Simulation summary

With PBEsol, we obtain for the (0 1 0) facet of zirconium vanadium selenide (ZrVSe4) in Pc (d_slab = 6.3 Å) a mean nearest-neighbour (NN) spacing of 2.403 angstrom, a slab thickness d between the centres of the outermost atoms of 6.396 angstrom and a smallest interatomic separation of 2.332 angstrom.
Calculations on intermetallic NiCu in Pm-3m with PBE yield an enthalpy of formation of 0.1 eV/atom.
With PBE, we obtain for Sc3InO6 in R3 a transverse acoustic velocity vT in polycrystalline form of 3.966 km/s and an elastic-constant Debye temperature TD of 573.1 K.
Calculations on Al5GaPSb3As2 in Pm with PBE yield an average bond length from As to its 4 closest atoms of 2.524 angstrom and an average bond length from Sb to its 4 closest atoms of 2.651 angstrom.
Calculations on Al substituting for Hg in Zn2HgSeTe2 in I-4m2 (1 in 5) with AM05 (remark: doubtful: it includes the strain energy of another functional's geometry) yield a substitutional energy of 0.3 eV.
With PBE, we obtain for the (0 1 0) facet of copper tin sulfide (Cu2SnS3) in Cc (d_slab = 17.4 Å) a mean nearest-neighbour (NN) spacing of 2.318 angstrom, a slab thickness d between the centres of the outermost atoms of 15.80 angstrom and a smallest interatomic separation of 2.220 angstrom.
With LDA, we obtain for Pb substituting for Sb in pyrite-type PtSb2 in Pa-3 (12.5% Pb) a N(E) within ~0.4 eV of EF of 0.376 states/eV per atom.
Calculations on a neutral Sr vacancy in Sr2NiMoO6 in I4/m (40-atom cell) with r2SCAN yield a net spin magnetisation per cell of 6 Bohr magnetons and a largest local spin magnetic moment μ_spin of 1.396 Bohr magnetons.
Calculations on AuAgSSe(11-20) in R3m (d_slab = 8.0 Å) with rSCAN (remark: doubtful: it includes the strain energy of another functional's geometry) yield a surface formation energy of 0.1 J m-2.
Calculations on a nitrogen-for-oxygen substitution (N_O) (next to 3 Hf) in hafnium titanium oxide (HfTiO4) in Pmma (N doping level: 6.25%) with PBE yield a net spin magnetisation per cell of 1 Bohr magnetons and a largest local spin magnetic moment μ_spin of 0.594 Bohr magnetons.
When MgZn3O4 (alloy, P63mc) is measured, the band gap is 3.83 eV (film, optical absorption). With HSE06, we obtain for an indium-for-zinc substitution (In_Zn) (site 2 of 3) in magnesium zinc oxide (MgZn3O4) in P3m1 (In doping level: 16.7%) a calculated largest energy gap near the Fermi level of 0.574 eV and a calculated occupied-unoccupied gap of 0.000 eV.
With LDA, we obtain for the (110) surface of InLiO in P4/mmm (8.3 Å film) a N(E) within ~0.2 eV of EF of 0.157 states/eV per atom.
With PBE+D3(BJ), we obtain for an iodine-for-selenium substitution (I_Se) (site 1 of 3) in W2Se3Te in P-3m1 (1-in-18 replacement) (remark: doubtful: the moment doesn't fit the electron count, so bands are partly filled on this k-mesh) a net spin magnetisation per cell of 0.604 Bohr magnetons and a largest local spin magnetic moment μ_spin of 0.100 Bohr magnetons.
Calculations on a cobalt-for-titanium substitution (Co_Ti) in strontium titanium niobium oxide (Sr2TiNbO6) in P4/mmm (1-in-4 replacement) with LDA yield a lattice constant a of 5.530 angstrom, a lattice parameter c of 3.941 angstrom, an average bond length at the dopant site (6 nearest neighbors) of 2.000 angstrom and a change in cell volume per atom of -0.138 %.
With PBE, we obtain for the (11-20) surface of Mg2PBr in R3m (12.7 Å film) a VBM depth below vacuum of 5.1 eV.
When Ge2Sb2Te5 (metastable rock salt, Fm-3m) is measured, the work function is 5.1 eV (film, (111) face, laser photoemission). Calculations on the (010) surface of Ge2Sb2Te5 in Cm (9.2 Å film) with LDA yield a work function Φ of 5.0 eV.
Calculations on the (1 0 0) facet of cesium lead bromide (CsPbBr3) in I4/mcm (d_slab = 11.9 Å) with LDA yield a calculated minimum direct energy gap of 2.054 eV.
In experiments on In2Te5 (phase not stated), the formation enthalpy is -175.3 kJ/mol, or -0.2596 eV/atom (298.15 K). With LDA, we obtain for indium telluride (In2Te5) in Cmc21 an enthalpy of formation of -0.2 eV/atom.
With LDA, we obtain for the (0 1 0) facet of indium gallium nitride (InGaN2) in Pmc21 (d_slab = 5.9 Å) a VBM depth below vacuum of 5.5 eV.
Calculations on intermetallic AgCuAl2 in P-6m2 with PBEsol yield a calculated Eg of 0.0 eV.
With PBE+D3(BJ), we obtain for a sheet of ScCuAsCl in R3m (3 ML) a N(E) within ~0.2 eV of EF of 0.926 states/eV per atom.
With PBE, we obtain for the (0 0 1) facet of potassium iron selenide (KFeSe2) in C2/c (d_slab = 5.2 Å) (remark: not the ground state) a mean nearest-neighbour (NN) spacing of 2.539 angstrom, a slab thickness d between the centres of the outermost atoms of 3.902 angstrom and a smallest interatomic separation of 2.201 angstrom.
With PBE+D3(BJ), we obtain for an antimony-for-selenium substitution (Sb_Se) (site 3 of 5) in W4Se5Te3 in P3m1 (1-in-15 replacement) a lattice constant a of 3.366 angstrom, a lattice parameter c of 26.21 angstrom, an average bond length at the dopant site (3 nearest neighbors) of 2.738 angstrom and a change in cell volume per atom of 0.417 %.
Calculations on Heusler Ru2AlTi(1 1 0) (d_slab = 4.3 Å) with PET-OMAD-S (machine-learned potential) yield a surface formation energy of 2.5 J m-2.
Calculations on a tantalum-for-niobium substitution (Ta_Nb) in NbSiC2 in P63mc (1-in-8 replacement) with PBE yield a substitutional energy of -0.1 eV.
With r²SCAN+rVV10, we obtain for MoWS3Te in Pm a calculated minimum direct energy gap of 1.651 eV.
With RPBE, we obtain for InAl6GeP6As2 in P1 (dopants on mutually distant sites) (remark: doubtful: it includes the strain energy of another functional's geometry) a pair interaction energy (negative = attractive) of -0.038 eV.
With HSE06@PBE, we obtain for SnGe2C3(0 1 0) in Imm2 (10.0 Å slab, dangling bonds saturated with H) an electron affinity χ of 2.0 eV.
Calculations on tungsten germanide (WGe) in P213 with PBE yield a N(E) within ~0.4 eV of EF of 0.616 states/eV per atom.
Calculations on chalcopyrite InAgTe2(1 1 0) (d_slab = 9.1 Å) with PBEsol yield a VBM depth below vacuum of 5.1 eV.
Calculations on the (111) surface of C in Fd-3m (4.1 Å film, hydrogen-capped) with PET-OMat-S (machine-learned potential) yield a surface energy γ relative to the bulk crystal and gas-phase H2 of -1.001 J m-2.
With PET-MAD-S 1.6 (machine-learned potential), we obtain for the (0 0 1) facet of tantalum titanium carbide (Ta2TiC3) in Immm (d_slab = 14.0 Å) a surface formation energy of 3.9 J m-2.